Simulation summary

gaseous Al(hfac)(CH3)2, 10 Pa in 100 Pa of N2, hfac: hexafluoroacetylacetonate by unimolecular rate theory on ωB97M-V//PBE0-D3(BJ) (remark: this method missed its lab check on main-group rates; faster routes may be missing) => upper bound on the total one-step unimolecular decomposition rate constant, as log10(k/s⁻¹), at 100 °C -17.9, upper bound on the total one-step unimolecular decomposition rate constant, as log10(k/s⁻¹), at 200 °C -10.3, upper bound on the total one-step unimolecular decomposition rate constant, as log10(k/s⁻¹), at 300 °C -5.3, upper bound on the total one-step unimolecular decomposition rate constant, as log10(k/s⁻¹), at 400 °C -1.8, lower bound on the temperature at which the total one-step unimolecular decomposition rate reaches 0.01 s⁻¹ 395 °C
elementary step MoCl* + H* → Mo* + HCl* on Mo3Si(110) with Si termination by r²SCAN+rVV10//rev-vdW-DF2 (remark: the same calculation in rev-vdW-DF2 missed its lab check) => reaction barrier referenced to the separately adsorbed reactants 1.92 eV
post-reaction complex of the silylation MoO2F2 + SiH2Cl2 → MoO2(SiHCl2)F + HF in the gas phase, singlet by r²SCAN-D4//ωB97X-D3(BJ) (remark: not checked against measurements) => enthalpy change from the free reactants at 298 K 91.3 kJ/mol
InGaZnO4 (R3m) with Ta on 6.25% of the Ga sites (7.7×10²⁰ cm⁻³), crystal with Ga and Zn in separate layers, periodic array of neutral dopants, at the undoped r2SCAN lattice, no spin-orbit coupling by DFT-r2SCAN (remark: not checked against measurements) => Fermi level relative to the conduction band minimum 1.382 eV
P at the Se position paired with a vacancy of Se across the layer in a free-standing 2H-WSe2 monolayer by r²SCAN+rVV10 (remark: such values missed their lab check) => (+1/0) thermodynamic transition level above the valence band edge 0.02 eV, (+1/0) thermodynamic transition level below the conduction band edge 1.68 eV, charge-state transition energy E(+1/0) on the absolute vacuum scale -5.32 eV, (0/−1) thermodynamic transition level above the valence band edge 0.69 eV, (0/−1) thermodynamic transition level below the conduction band edge 1.02 eV, charge-state transition energy E(0/-1) on the absolute vacuum scale -4.66 eV
aqueous cleavage of the Si-Cl bond of Si(OSiH3)2(OH)-Cl (a cluster model of SiO2 with leftover Cl) by water (helped by HF), 3 further explicit waters, etchant at 1 mol/L, associative path by ωB97M-V/SMD//B3LYP-D4 (remark: this method missed its lab check) => ΔG‡(25 °C, largest rise from reactants or any earlier minimum) 47.0 kJ/mol, log10 of the pseudo-first-order Eyring rate constant per bond in s⁻¹ at 25 °C and 1 mol/L etchant 4.6, log10 of the dilute-limit bimolecular TST rate constant per bond in M⁻¹ s⁻¹ at 25 °C 4.6
amorphous HfO2 with a surface OH density of 6.7 nm⁻², intact adsorbed TiCl4, coverage 0.84 per nm² by r²SCAN on r²SCAN+rVV10 geometries (remark: one small patch, and a learned potential made the glass; a bond of the surface opens) => vacuum level (VL) shift due to the adsorbate, referenced to the adsorbate-free surface 1.46 eV
gaseous SiHFCl2, name: dichlorofluorosilane by binary-encounter-Bethe (BEB) theory on Hartree-Fock orbitals with an ωB97M-V threshold => peak electron-impact TICS 9.35 Å²
gas-phase reaction Ge2H6 + NH3 → GeH3(NH2) + GeH4 by PBE0-D3(BJ) (remark: not checked against measurements; the barrier from the reactants' complex may be much higher) => ΔH‡ (298 K), one step, relative to separated reactants 168.9 kJ/mol, entropy of the transition state relative to the separated reactants at 298 K and 1 bar, single step -124 J/(mol K)
gas-phase reaction Ti2Br8 → 2 TiBr4 by r²SCAN-D4//PBE0-D3(BJ) (remark: not checked against measurements) => enthalpy of dissociation at 298 K 8.9 kJ/mol
PdF3 (R-3c) by optB88-vdW//rev-vdW-DF2 (remark: not checked against measurements; counts from a falsely ferromagnetic state of an element; open d shells are described poorly without a U) => formation energy from the elements -1.39 eV atom⁻¹; vs measured: PdF3 (R-3): formation enthalpy = -482 kJ/mol
amorphous In-Ga-Zn-O (In:Ga:Zn = 4:2:3), In atom (bonded to 6 O; to 5 O without the defect; 2.51 Å from the defect) at interstitial H (charge +1; as a hydroxyl; nearest metals Ga at 2.4 Å, Zn at 2.5 Å, In at 2.5 Å, Zn at 2.7 Å and In at 2.7 Å) by HSE06 on r²SCAN geometries (remark: such values missed their lab check, which had only other elements; a learned potential made the glass) => quadrupole coupling constant C_Q of ¹¹⁵In -299 MHz